Computed values

[rev-vdW-DF2] SiCl3 (space group R-3), at 1 GPa: average volume per atom = 26.0 Å³/atom
[DFT-r2SCAN] ordered Ta0.5Nb0.5N (space group Cm), at 6 GPa: average volume per atom = 12.8 Å³/atom
[N12] TaW2Ga (space group Ama2): average volume per atom = 15.7 Å³/atom
[DFT-HSE06] LaAlS3 (space group R-3c), -1.5% uniaxial strain along [1-100]: average volume per atom = 20.3 Å³/atom
[DFT-PBEsol] AlAgF6 (space group R-3), uniaxial strain ε = -3% along [0001]: average volume per atom = 11.9 Å³/atom
[DFT-r2SCAN] RaSr2PdO5 (space group Immm), uniaxial strain ε = +0.8% along [010]: average volume per atom = 15.7 Å³/atom
[r2SCAN+D3(BJ)] C6H7N3O3 (space group P2_1/c), (001) plane strained biaxially by +0.8%: average volume per atom = 8.9 Å³/atom; vs observed: unstrained C6H7N3O3 (P21/c): volume = 9.46 Å³/atom (173 K, diffraction)
[DFT (LDA)] CuSnZn2O4 (space group Imm2), at 2 GPa: average volume per atom = 13.0 Å³/atom
[DFT-PBEsol] Pb3Si13 (space group R3m): average volume per atom = 23.0 Å³/atom
[rev-vdW-DF2] V2SnS4Se2 (space group P3m1): average volume per atom = 19.3 Å³/atom
[PET-OMat-S (machine-learned potential)] V4TiC5 (space group R-3m): average volume per atom = 9.2 Å³/atom
[r2SCAN+D3(BJ)] Ge2Sn3S2Se8 (space group P3m1): average volume per atom = 24.2 Å³/atom
[DFT-r2SCAN] NaLuTe2 (space group P3m1), ordered P3m1 structure with 38% unlike-atom pairs: average volume per atom = 30.8 Å³/atom
[BEEF-vdW] NiS2 (space group P-3m1): average volume per atom = 16.7 Å³/atom; vs observed: NiS2 (Pa-3): volume = 15.33 Å³/atom (diffraction)
[DFT-r2SCAN] RbCaRhF6 (space group F-43m): average volume per atom = 14.0 Å³/atom
[DFT-PBEsol] ordered Hf2.5Zr0.5Se4 (space group P1), uniaxial strain ε = +1% along [001]: average volume per atom = 21.3 Å³/atom
[DFT-PBEsol] ZrAl3-type Pd3In (space group I4/mmm): average volume per atom = 15.6 Å³/atom
[MACE-MPA-0 (machine-learned potential)] Y4Hf3Ti3O18 (space group Cm): average volume per atom = 13.3 Å³/atom
[DFT-HSE06] In2Ga2AlSb5 (space group I-4m2): average volume per atom = 31.4 Å³/atom
[HSE12] Pd7Al (space group I4/mmm): average volume per atom = 14.7 Å³/atom
[DFT-r2SCAN] Cs3Ag2I (space group P4/mmm), uniaxial strain ε = -3% along [100]: average volume per atom = 45.3 Å³/atom
[DFT-HSE06] inverse perovskite Ca3SnO, at 0.5 GPa: average volume per atom = 22.4 Å³/atom; vs observed: Ca3SnO (Pm-3m) at ambient pressure: volume = 22.59 Å³/atom (diffraction)
[MACE-MPA-0 (machine-learned potential)] Lu4CO3 (space group Cmmm), (001) plane strained biaxially by -4.5%: average volume per atom = 12.7 Å³/atom
[DFT-PBEsol] Hf2CrMn3 (space group R-3m), (10-10) plane strained biaxially by +1.2%: average volume per atom = 14.0 Å³/atom